{"compound": "Ga2Zn2Ca2Sr", "space_group": "#166", "system": "(11-20) facet, d_slab = 9.0 Å", "method": "LDA", "electron work function [eV]": 2.8}
{"compound": "Cs2TlMnCl6", "space_group": "Fm-3m", "system": "(110) surface, 7.5 Å film", "method": "HSE12s", "remark": "doubtful: this k-mesh is coarse for a metal", "ionization potential (IP) [eV]": 7.1}
{"compound": "Zn3Ni2IrZr3", "space_group": "#189", "system": "(10-10) facet, d_slab = 12.2 Å", "method": "vdW-DF2", "electron work function [eV]": 4.2}
{"compound": "GaMn4Ge3", "space_group": "#146", "system": "Ge_Ga⁰, 32-atom simulation cell", "method": "PBEsol", "density of states N(E) averaged over approximately E_F ± 0.4 eV [states/eV per atom]": 0.757, "spin polarization P close to the Fermi level [%]": -0.57, "cell spin magnetic moment [μB]": 27.35, "maximum site-projected spin moment [μB]": 1.923}
{"compound": "HfZrTi2As2", "space_group": "Cmcm", "method": "OFR2", "theoretical band gap E_g [eV]": 0.0}
{"compound": "MnBi2Te4", "space_group": "P-1", "method": "PBEsol", "remark": "not the ground state", "maximum site-projected spin moment [μB]": 4.248, "experimental value": "MnBi2Te4 (R-3m): ordered moment = 4.04 μB (for Mn, 10 K, neutron powder diffraction)"}
{"compound": "Ir2TaScCa", "system": "(100) slab, thickness ≈ 9 Å, Rh substituted for the outermost Ir", "method": "LDA", "net magnetic moment μ [Bohr magnetons per atom]": 0.0}
{"compound": "AlAg", "space_group": "#156", "system": "Zn_Al (site 1 of 3), dopant: Zn, 3.7%", "method": "PBEsol", "density of states N(E) averaged over approximately E_F ± 0.4 eV [states/eV per atom]": 0.298}
{"compound": "Pb2AlHf5", "system": "(101) slab, thickness ≈ 7 Å, Sn substituted for the outermost Pb", "method": "PBEsol", "electron work function [eV]": 3.8}
{"compound": "InCu2Sc2", "space_group": "#127", "method": "HSE06", "remark": "doubtful: the k-mesh, or the interpolation on it, may be too coarse", "density of states N(E) averaged over approximately E_F ± 0.4 eV [states/eV per atom]": 0.562}
{"compound": "Cr2FeKO8", "space_group": "#12", "system": "Cr_i⁰, 36-atom simulation cell", "method": "PBEsol", "remark": "not the ground state", "cell spin magnetic moment [μB]": 17, "maximum site-projected spin moment [μB]": 3.525}
{"compound": "Ca3Cu2Ni2As4", "space_group": "P-3m1", "system": "Ti substituting for Ca (next to 6 As and 6 Cu), 1 in 9", "method": "r2SCAN", "lattice parameter a [angstrom]": 4.024, "lattice parameter c [angstrom]": 14.56, "mean dopant–neighbour distance over the 12 closest atoms [angstrom]": 3.005, "per-atom volume change ΔV/V_0 [%]": -2.263}
{"compound": "Ni3V2O8", "space_group": "Cmce", "system": "Ga substituting for V, 1 in 4", "method": "vdW-DF-cx", "remark": "doubtful: it includes the strain energy of another functional's geometry", "substitutional energy [eV]": 3.9}
{"compound": "PtIr5Hf2", "space_group": "#55", "system": "H_i⁰, 32-atom simulation cell", "method": "r²SCAN+SOC", "density of states N(E) averaged over approximately E_F ± 0.4 eV [states/eV per atom]": 0.510}
{"compound": "TiHf2Se4Te2", "space_group": "#12", "method": "rev-vdW-DF2", "theoretical band gap E_g [eV]": 0.0}
{"compound": "HZO (HfZrO4)", "space_group": "#109", "system": "Sc_Hf, 1 out of 4", "method": "r2SCAN", "remark": "doubtful: the cells may differ in a second way, such as a distortion that only some of them made, so their differences needn't come from the stated change", "theoretical largest gap near E_F [eV]": 4.077, "theoretical energy of the lowest unoccupied state relative to the highest occupied state [eV]": 0.140}
{"compound": "BaGe2", "space_group": "Pnma", "system": "Si substituting for Ge (site 1 of 3), 1 in 32", "method": "r2SCAN", "lattice parameter a [angstrom]": 9.167, "unit-cell parameter b [angstrom]": 6.843, "lattice parameter c [angstrom]": 11.70, "mean dopant–neighbour distance over the 3 closest atoms [angstrom]": 2.473, "per-atom volume change ΔV/V_0 [%]": -0.112}
{"compound": "Ta4TiNb4", "space_group": "Fmmm", "method": "HSE06", "V/N [Å³ per atom]": 18}
{"compound": "Ti6Sn2O", "space_group": "Fm-3m", "method": "SevenNet-l3i5 (machine-learned potential)", "remark": "doubtful: the cell is unstable against strain in DFT", "v_L (polycrystal) [km/s]": 5.349, "polycrystalline transverse sound velocity [km/s]": 2.500, "Debye temperature Θ_D from the average sound velocity [K]": 331.2}
{"compound": "In2Ni9La", "space_group": "#127", "system": "(100) facet, d_slab = 8.2 Å", "method": "HSE06", "theoretical band gap E_g [eV]": 0.0}
{"compound": "gurimite (barium orthovanadate)", "system": "H_O (5-fold site), 1 out of 16", "method": "PBEsol", "cell spin magnetic moment [μB]": 1, "maximum site-projected spin moment [μB]": 0.580}
{"compound": "LuYO3", "space_group": "#161", "system": "(11-20) facet, d_slab = 11.4 Å", "method": "HSE06", "E_vac − E_CBM [eV]": 1.9}
{"compound": "Ni9GdMg2", "space_group": "#166", "system": "Vac_Ni⁰ (site 3 of 3), supercell size: 36 atoms, reference: pure elements", "method": "SevenNet-0 (machine-learned potential)", "E_f [eV]": 1.3}
{"compound": "CuIr4Y2P3", "space_group": "#115", "system": "Vac_P⁰ (4-fold site), supercell size: 40 atoms, reference: pure elements", "method": "PET-MAD-S 1.6 (machine-learned potential)", "E_f [eV]": 3.0}